Calculated properties

We ran HSE06 on AlB2-type chromium diboride ((0001) in-plane biaxial strain of +2%) and found that its calculated band gap is 0.0 eV. In the lab, unstrained CrB2 (P6/mmm) shows a band gap of 0 eV (a metal, no gap).
We ran rev-vdW-DF2 on Sn₄Se₃SC₄N₄F₄ in Pm ((001) in-plane biaxial strain of +1.5%, no out-of-plane cell relaxation) and found that its calculated band gap is 2.6 eV.
We ran HSE12 on Freon 13 (CClF₃) in Cmc2₁ (under an applied pressure of 1 GPa) and found that its calculated band gap is 9.3 eV.
When K2ZrTaO6 in Fm-3m is calculated with TM, the calculated band gap is 0.0 eV.
When Hg₅Cd₃O₈ in P1 (under an applied pressure of 4 GPa) is calculated with HSE06+D3(BJ), the calculated band gap is 1.6 eV.
We ran QSGW on ilmenite-type lithium metaniobate in R3̄ and found that its calculated band gap is 7.0 eV. Experimentally, LiNbO3 (R3c) has an optical gap of 3.81 eV (powder, direct allowed Tauc fit, UV-Visible Tauc plot).
When RuPt3Al4 in P4/mmm is calculated with LDA, the calculated band gap is 0.0 eV.
We ran PBEsol on La2Ir3CdSi4 in P-4m2 (at 1.5 GPa) and found that its calculated band gap is 0.0 eV.